formula & symmetry & case & functional & remark & result & measured \\
\hline
ordered PbSe$_{0.5}$Te$_{0.5}$ & R-3m & (11-20)-oriented surface, 4.5 Å film & DFT (PBE) & - & specific surface energy 0.17 J/m2 & - \\
diamond cubic tin & - & - & DFT (PBEsol) & - & density of states within about 0.4 eV of the Fermi energy 0.079 states/eV per atom; ω$_{max}$(Γ) of the simulation cell 191.5 cm⁻¹ & - \\
AlGa$_2$N$_3$ & Imm2 & neutral gallium monovacancy (VGa), 30-atom cell, from the pure elements & DFT (PBE) & doubtful: it includes the strain energy of another functional's geometry & formation enthalpy 6.88 eV & - \\
corundum (aluminum oxide) & - & (0001)-oriented surface, 8.7 Å film & DFT-LDA & doubtful: it includes the strain energy of another functional's geometry & specific surface energy 1.92 J/m2 & Al2O3 (R-3c): mean surface energy 1 J/m² (from equilibrium with liquid nickel, sessile drop) \\
GaInNAs & P3m1 & (11-20)-oriented surface, 7.6 Å film & r2SCAN meta-GGA & - & computed VBM–CBM gap 0.77 eV & - \\
Be4PdZn & F-43m & Al substituting for Zn, 1 in 4 & vdW-DF-C09 & - & density of states within about 0.4 eV of the Fermi energy 0.147 states/eV per atom & - \\
aluminium tantalate & C2/m & chlorine at the oxygen position (ClO) (site 1 of 4), 1 in 24 & DFT (PBEsol) & - & total spin moment per cell 1 Bohr magnetons & - \\
Ti$_3$Se$_4$ & P6$_3$/m & (0001)-oriented surface, 7.1 Å film & DFT-LDA & - & electron work function 4.79 eV & - \\
Sn3PbSe4 & Pm-3m & - & TPSS & - & energy of mixing ΔE$_{mix}$ (reference states: PbSe and SnSe, both in space group Fm-3m) 5.471 meV/atom & - \\
rocksalt hafnium monocarbide & - & (001)-oriented surface, 7.0 Å film & WC+SOC & - & density of states within about 0.2 eV of the Fermi energy 0.189 states/eV per atom & - \\
sodium lutetium sulfide & R-3m & - & PBE0@PBE & - & computed width of the largest electronic gap close to E$_F$ 4.210 eV; computed energy of the lowest unoccupied state relative to the highest occupied state 4.210 eV & - \\
CdGeCl$_6$ & R3 & nanosheet, 1 layer & PBE+D3(BJ) & - & avg. NN distance r$_{NN}$ 2.371 angstrom; thickness excluding van der Waals radii 2.755 angstrom; lattice parameter along the a axis 6.373 angstrom & - \\
monoclinic GaTe & C2/m & sheet, 2 layers & PBE+D3(BJ) & - & avg. NN distance r$_{NN}$ 2.560 angstrom; thickness excluding van der Waals radii 12.84 angstrom; average layer spacing d$_{avg}$ 7.354 angstrom & - \\
C49-titanium disilicide & - & (001)-oriented surface, 3.6 Å film & DFT (PBEsol) & doubtful: it includes the strain energy of another functional's geometry & specific surface energy 1.95 J/m2 & - \\
Sn$_2$Pb$_5$S$_4$Se$_3$ & C2 & neutral interstitial hydrogen atom (H$_\text{i}$), 28-atom cell, from the pure elements & DFT (PBE) & doubtful: it includes the strain energy of another functional's geometry & formation enthalpy 1.63 eV & - \\
ordered W$_{0.5}$Mo$_{0.5}$Te$_2$ & P-6m2 & neutral tellurium-on-tungsten antisite (TeW), 24-atom cell, from the pure elements & PBE+D3(BJ) & - & formation enthalpy 2.70 eV & - \\
ordered Mg$_{0.5}$Cd$_{0.5}$S$_{0.5}$Se$_{0.5}$ & P3m1 & - & DFT-LDA & - & computed minimum direct band gap 1.119 eV & - \\
TiO2 & - & (001) film, about 9 Å thick, with S for the outermost O & DFT (PBE) & - & EA 5.16 eV & - \\
Cd$_2$BeMg$_2$Te$_5$ & R3m & - & HSE06+D3(BJ) & - & computed width of the largest electronic gap close to E$_F$ 2.110 eV; computed energy of the lowest unoccupied state relative to the highest occupied state 2.110 eV & - \\
ordered Cd$_{0.5}$Zn$_{0.5}$Se & P3m1 & - & HSE06 hybrid DFT & - & computed width of the largest electronic gap close to E$_F$ 1.738 eV; computed energy of the lowest unoccupied state relative to the highest occupied state 1.738 eV & Cd0.5Zn0.5Se (alloy, F-43m): band gap 2.1 eV (experimental value quoted from Adachi's 2009 compilation) \\
silicon & C2/m & (001)-oriented surface, 4.7 Å film, hydrogen-capped & r2SCAN meta-GGA & - & ionization energy 5.42 eV & - \\
ordered Mg$_{0.5}$Zn$_{0.5}$Te & R3m & (11-20)-oriented surface, 8.8 Å film & PW91 & doubtful: it includes the strain energy of another functional's geometry & specific surface energy 0.26 J/m2 & - \\
4H-tin(IV) selenide & P6$_3$mc & under -3% of biaxial strain in the (0001) plane & SCAN & - & computed width of the largest electronic gap close to E$_F$ 0.412 eV; computed energy of the lowest unoccupied state relative to the highest occupied state 0.412 eV & unstrained SnSe2 (P-3m1): band gap 1.2 eV (300 K, optical absorption) \\
ordered Hf$_{0.5}$Ti$_{0.5}$O$_2$ & Pmn2$_1$ & - & SevenNet-l3i5 (machine-learned potential) & - & E$_f$ -3.22 eV atom⁻¹ & HfTiO4 (orthorhombic alpha-PbO2 type, disordered, Pbcn): formation enthalpy -2034 kJ/mol, or -3.513 eV/atom (powder, 298 K, oxide-melt solution calorimetry with tabulated oxide enthalpies) \\